Simulation summary

Formula & Symmetry & Case & lab value & Functional & Remark & Result \\
\hline
Hf2VSSe5 & P3m1 & - & - & LDA & - & magnetic moment 0.1 μB per atom \\
SbAs$_3$O$_2$S$_4$ & No. 8 & - & - & HSE06+D3(BJ) & doubtful & hole mass (harmonic mean over directions) 3.082 m_e \\
BiCuO$_4$ & No. 65 & (001) plane strained biaxially by +0.5% & - & HISS & doubtful: it relaxed to a cell whose proportions differ from the given one's by over 8%; without LO-TO splitting & highest zone-center phonon 767 cm⁻¹ \\
Na$_2$Ga$_2$O$_2$SSe & No. 6 & (001) plane strained biaxially by -2% & - & evGW0@r2SCAN & - & calculated band gap 4.5 eV \\
Ti$_2$NbAl$_3$ & No. 65 & - & - & PET-MAD-S 1.6 (machine-learned potential) & without LO-TO splitting & highest zone-center phonon 319 cm⁻¹ \\
Nb3Cu2Al & P4/mmm & - & - & PET-OMat-S (machine-learned potential) & - & volume 16 Å³ per atom \\
thallium bismuth sulfide & No. 166 & at 1 gigapascals & TlBiS2 (R-3m) at ambient pressure: volume = 26.59 Å³/atom (295 K, diffraction) & SCAN & - & volume 26 Å³ per atom \\
Cu$_2$GaZn$_3$ & No. 115 & - & - & HSE06 & - & volume 16 Å³ per atom \\
Zn$_2$Al$_3$ & No. 166 & - & - & PBEsol & without LO-TO splitting & highest zone-center phonon 278 cm⁻¹ \\
Be$_4$Se$_3$O & No. 215 & - & - & HSE06 & - & calculated band gap 2.5 eV \\
HgSb$_2$S$_2$Cl$_2$ & No. 12 & - & - & HSE06 & - & calculated smallest direct gap 1.758 eV; hole mass (harmonic mean over directions) 0.456 m_e \\
Li$_2$AcBSe$_2$S$_2$ & No. 42 & - & - & r2SCAN+D3(BJ)-ATM & - & electron effective mass 0.42 electron masses \\
Ca$_3$Al & No. 221 & - & - & PET-OMat-S (machine-learned potential) & - & volume 32 Å³ per atom \\
BAl4Sb3As2 & R3m & - & - & r2SCAN & - & volume 25 Å³ per atom \\
fcc Ca & Fm-3m & -1.5% uniaxial strain along [111] & - & PBEsol & - & density of states within about 0.2 eV of the Fermi level 1.239 states/eV per atom; mean Fermi velocity 3.483 10⁵ m/s; Drude plasma energy (mean over directions) 3.934 eV; Drude plasma energy (in the basal plane) 4.026 eV; Drude plasma energy (along c) 3.744 eV; resistivity times mean free path, ρλ (mean over directions) 12.74 10⁻¹⁶ Ω m² \\
VSnS$_2$Te$_2$ & No. 156 & - & - & r2SCAN & - & density of states within about 0.2 eV of the Fermi level 0.344 states/eV per atom; spin polarisation near the Fermi level 66.82 %; largest spin moment on one atom 1.504 μB \\